Computed values

Within DFT (r2SCAN), Al7MgSr2 (P-4m2) is found to have a density ρ of 2.83 g/cm³, a decomposition energy ΔE_d (compound minus competing phases) of -3 meV per atom, a cohesive energy of 3.30 eV per atom and a DOS(E_F) of 0.22 per eV per atom.
Within hybrid DFT (HSE06), SnZnAsP (I212121) is found to have a calculated band gap E_g of 1.14 eV.
Pr2Pd3Ge5 (Ibam) was studied in DFT (r2SCAN), where its r2SCAN plasma frequency equals 3.20 eV, its r2SCAN resistivity of a square wire of width 8 nm at 300 K equals 57.1 uOhm cm, its phonon-limited resistivity at 77 K from the Ziman formula (r2SCAN) equals 8.79 uOhm cm, its Drude transport lifetime τ_tr at T = 300 K equals 10.0 fs, its temperature coefficient of resistivity (TCR) due to electron-phonon scattering at 300 K, calculated with r2SCAN equals 0.352 % per K and its r2SCAN electrical resistivity anisotropy ratio (max/min) equals 2.15.
Ga2BAs3O12 (P63/m) was studied in r2SCANh (remark: without LO-TO splitting), where its highest Γ-point phonon frequency equals 1399 cm⁻¹.
Within DFT (r2SCAN), the (114) surface of Mn3Co4Ge (I4/mmm) is found to have a specific surface energy of 2.23 J/m².
A (010)-oriented surface of monazite-type calcium selenate was studied in DFT (r2SCAN), where its specific surface energy equals 0.38 J/m².
orthorhombic Y2TiO5 (Pnma) was studied in hybrid DFT (HSE06), where its calculated band gap E_g equals 5.25 eV.
Within HSE06+D3, CeB2O4Cl (P-1) is found to have a net magnetization of 0.12 Bohr magnetons per atom.
Within r2SCAN+rVV10, GaHf2N (P63/mmc) is found to have a phonon mean-free-path at a normalised accumulated thermal conductivity of 0.5 at 300 K (Peierls–Boltzmann equation, r²SCAN) of 41.2 nm and a Γ_4ph/Γ_total of heat-carrying phonons at 300 K (r2SCAN, BTE) of 6.0 %.
Li2K2Te5 (Cmcm) was studied in r2SCAN+rVV10, where its bulk modulus equals 19 GPa.
Within PBEsol, harmonic, Mn2Fe3Al4 (P-3m1) (remark: relaxed again to a volume 9% smaller than its try's) is found to have a lowest non-acoustic phonon frequency at Γ using the PBEsol functional (negative values denote imaginary modes) of 136 cm⁻¹, a GGA-PBEsol frequency of the top Gamma-point phonon excluding the LO shift of 391 cm⁻¹, a lowest phonon frequency at cell-doubling q-points (PBEsol, negative if imaginary) of 60 cm⁻¹, a PBEsol minimum phonon frequency ω_min (negative if imaginary, otherwise set to 0) of 0 cm⁻¹, a maximum phonon frequency (PBEsol) of 414 cm⁻¹ and a centroid of the PBEsol phonon density of states of 251 cm⁻¹.
Within DFT (r2SCAN), a (131)-oriented surface of Tm2Ho3S6 (C2/m) is found to have a specific surface energy of 0.67 J/m².
A (111)-oriented surface of SnTe5 (P2/m) was studied in DFT (r2SCAN), where its specific surface energy equals 0.18 J/m².
Within DFT (r2SCAN), Nb3MnS6 (P6322) is found to have a G-modulus of 52 GPa and a Young's modulus of 127 GPa.
PbTl (R-3m) was studied in DFT (r2SCAN), where its volume equals 30.6 Å3/atom.
Within r2SCAN+U, a (211)-oriented surface of NiMg6O8 (Fm-3m) (spin-restricted) is found to have a specific surface energy of 2.43 J/m².
CuCd2GaTe4 (I-4) was studied in at 0 K, r2SCAN+rVV10, where its largest component of the clamped Pockels tensor equals 7.48 pm/V, its largest product of refractive index cubed and clamped Pockels coefficient equals 214.9 pm/V and its clamped n³r/ε in the optimal direction (ε parallel to the applied field) equals 17.96 pm/V.
A (102)-oriented surface of Fe5SiB2 (I4/mcm) was studied in DFT (r2SCAN), where its specific surface energy equals 2.35 J/m².
Within DFT (PBEsol), Heusler ScPd2In (Fm-3m) (wavelength: 800, thickness: 10) is found to have a smallest eigenvalue of the plasma frequency tensor of 5.76 eV, a principal plasma energy ratio ħω_p,mid/ħω_p,max of 1, a 800 nm reflectivity of 77 %, a LSPR quality factor −ε′/ε″ (λ = 800 nm) of 1.57, a L* of 66 and an a* (CIE 1976 L*a*b*) of 0.00.
Ga2InTe3 (C2/m) was studied in DD-r2SCANH with spin-orbit coupling, where its calculated band gap E_g equals 1.70 eV.
Sc2TeSe2 (Immm) was studied in r2SCAN+rVV10, where its largest eigenvalue of κ_lat (r2SCAN, phonon BTE, T = 300 K) equals 7.60 W m⁻¹ K⁻¹.
Experiment gives Zn3V2O8 (Cmce) a density of 5000 kg/m³. Within DFT (r2SCAN), α-trizinc divanadate is found to have a density ρ of 4.91 g/cm³, a decomposition energy ΔE_d (compound minus competing phases) of -1 meV per atom and a cohesive energy of 4.93 eV per atom.
MnCaTe2 (P-4m2) was studied in DFT (r2SCAN), where its G-modulus equals 5 GPa and its Young's modulus equals 15 GPa.
DyAl2 (Fd-3m) was studied in DFT (PBEsol), where its square-wire resistivity ρ (w = 8 nm, T = 300 K) equals 69.4 uOhm cm.
When MoTe2 (P63/mmc) is measured, the volume is 24.96 Å³/atom (diffraction). Within DFT (r2SCAN), γ-molybdenum(IV) telluride (spin-restricted) is found to have a volume of 27.6 Å3/atom.
Measurements on TiNiSn (F-43m) find a bulk modulus of 124.9 GPa. half-Heusler titanium nickel stannide was studied in r2SCAN+rVV10, where its bulk modulus equals 141 GPa.
Within DFT (r2SCAN), RhFe6Ge (P4/mmm) is found to have an a* minus b* in the CIE L*a*b* colour space of -3.1.
Within DFT (r2SCAN), a (001)-oriented surface of HgMg3Te4 (I-42m) is found to have a specific surface energy of 0.46 J/m².
O3-type sodium chromium oxide was studied in Boltzmann equation in r2SCAN+U, where its κ_C/(κ_P + κ_C) at T = 300 K (r2SCAN+U phonon BTE) equals 0.65 % and its average frequency-normalised phonon broadening at 300 K from r2SCAN+U Boltzmann transport calculations equals 0.99 %.
Within DFT (r2SCAN), Al4Fe3Mn (P4/mmm) is found to have a formation energy per atom of -0.26 eV per atom.
Within strained cells' levels (r2SCAN, without spin-orbit coupling), GaBe2CuS4 (I-42m) is found to have a DP constant for holes of 0.9 eV.
Ga2V5C3 (R-3m) was studied in DFT (r2SCAN), where its density ρ equals 6.38 g/cm³, its decomposition energy ΔE_d (compound minus competing phases) equals -1 meV per atom, its cohesive energy equals 5.78 eV per atom and its DOS(E_F) equals 0.51 per eV per atom.